* ScNiZn₃ (#221): DFT (r2SCAN) density of states within about 0.4 eV of the Fermi level 0.523 states/eV per atom
* YIrAsO (#129), neutral Ir-site vacancy (V_Ir), 32 atoms per supercell, pure elements as reference: DFT (r2SCAN) formation energy 0.20 eV
* Na₂AcSbTe₄ (#10), Se at the Te position (Se_Te) (next to 1 Ac, 3 Na and 2 Sb), substitution level 1/16: DFT (r2SCAN) substitution energy -0.32 eV
* UV₂O₆ (#162), Nb at the vanadium position (Nb_V), dopant: Nb, 25%: DFT-PBEsol net spin moment of the cell 8 μB, largest spin moment on one atom 1.389 μB
* Y2PdGe2 (P4/mbm), (100) surface, 6.8 Å film: optB88-vdW (remark: doubtful: it includes the strain energy of another functional's geometry) surface energy 1.33 J/m2
* La2RuAlO6 (R-3), (11-20) surface, 5.5 Å film: DFT (r2SCAN) mean distance to the nearest neighbour 1.938 Å, distance between the film's outermost nuclei 4.869 Å, shortest distance between two atoms 1.742 Å
* LuVO₄ (#15), Au at the Lu position (Au_Lu), substitution level 1/4: r2SCAN+D3(BJ)-ATM substitution energy 12.22 eV
* HfPt9Zn2 (P4/mmm), neutral B interstitial, 24-atom cell: rev-vdW-DF2 density of states within about 0.4 eV of the Fermi level 0.531 states/eV per atom
* Ga3Al3AsSb5 (Pm), neutral Sb vacancy (site 5 of 5), 24-atom cell, from the pure elements: hybrid DFT (HSE06) (remark: doubtful: it includes the strain energy of another functional's geometry) formation energy 3.64 eV
* ZrNi₂Si (#194): BEEF-vdW theoretical band gap 0.00 eV
* Sn₂MgO₃ (#31): hybrid DFT (HSE06) median energy of the optical transitions 5.003 eV
* HgZnSe2, (100) film, about 11 Å thick ({10-10} on the underlying hexagonal axes), with S for the outermost Se: DFT-PBEsol electron affinity 4.78 eV
* Tb₂Fe₂CSi₂ (#12), (010) slab, 5.8 Å thin film: PBEsol+DMFT largest lasting moment of a d shell in the paramagnet 0.569 μB, largest instantaneous moment of a d shell 1.808 μB, mass enhancement of the quasiparticles 1.419
* HgZn₂O₃ (#43), Cd at the Zn position (Cd_Zn) (site 1 of 3), substitution level 1/8: DFT-PBEsol substitution energy 0.79 eV
* TiIn3Al4N8 (P3m1): DFT (r2SCAN) density of states within about 0.4 eV of the Fermi level 0.140 states/eV per atom, energy of mixing from TiAlN2 and InAlN2 in the P3m1 structure 16.93 meV/atom
* CaMg₄Au₂ (#136), (001) slab, 11.1 Å thin film: DFT (r2SCAN) work function 3.68 eV
* Sn₂Si₅C₆Ge (#8), Ga at the Si position (Ga_Si) (site 2 of 5), dopant: Ga, 10%: r2SCAN+rVV10+SOC density of states within about 0.4 eV of the Fermi level 0.038 states/eV per atom
* rock-salt MgSe (#225): PBEsol+U theoretical widest gap near the Fermi level 1.739 eV, theoretical gap between filled and empty levels 1.739 eV; vs measured: MgSe (zinc blende, F-43m): band gap 4.05 eV (300 K)
* Mn₂Co₈Al₃In₃ (#6): SevenNet-0 (machine-learned potential) transverse speed of sound in a polycrystal 2.239 km/s, elastic Debye temperature 320.5 K
* Ta₆CoC₃S₆ (#12), neutral S-site vacancy (V_S) (site 2 of 2), 32 atoms per supercell, pure elements as reference: PET-OMat-S (machine-learned potential) formation energy 2.06 eV
* Li₂CdSiS₄ (#82), (100) slab, 5.6 Å thin film: HISS theoretical band gap 4.01 eV; vs measured: bulk Li2CdSiS4 (orthorhombic, Pmn21): band gap 3.76 eV
* FeCo₃Ni₂ (#156), (112̄0) slab, 7.4 Å thin film: HISS density of states within about 0.2 eV of the Fermi level 0.147 states/eV per atom, spin polarisation near the Fermi level 81.23 %, largest spin moment on one atom 3.430 μB
* Co₃Si (#139), (100) slab, 3.5 Å thin film: PBEsol+SOC net magnetic moment 1.04 μB/atom
* Tl2ZrSe3 (P21/m): HSE03 theoretical band gap 0.96 eV
* Sr₈SnPbO₁₂ (#148): DFT (r2SCAN) mean electron effective mass 0.48 m_e
* Mn6SiGe (P4/mmm): r2SCAN+rVV10 theoretical band gap 0.00 eV
* MgS₂ (#166), (112̄0) slab, 7.9 Å thin film: DFT (LDA) electron affinity 4.29 eV
* Ag₁₂InSn₃ (#123), neutral Ag-site vacancy (V_Ag) (site 2 of 5), 32-site supercell: HSEsol density of states within about 0.4 eV of the Fermi level 0.297 states/eV per atom
* K₂MgSnTe₄ (#121), neutral K-site vacancy (V_K), 32-site supercell: MGGAC (remark: doubtful) net spin moment of the cell 0.932 μB
* MgMnF₄ (#14), Br at the F position (Br_F) (next to 1 Mg and 2 Mn), substitution level 1/24: DFT (r2SCAN) theoretical widest gap near the Fermi level 3.614 eV, theoretical gap between filled and empty levels 3.614 eV
* Ca₂LaAl₉ (#166), Sr at the La position (Sr_La), substitution level 1/4: hybrid DFT (HSE06) density of states within about 0.4 eV of the Fermi level 0.367 states/eV per atom
* MoSSe (P3m1), Cr substituting for Mo (next to 3 S and 3 Se), 1 in 12: DD-RSH-CAM theoretical widest gap near the Fermi level 0.859 eV, theoretical gap between filled and empty levels 0.859 eV; vs measured: MoSSe (Janus 1H monolayer, P3m1): optical gap 1.75 eV (monolayer, 77 K, photoluminescence)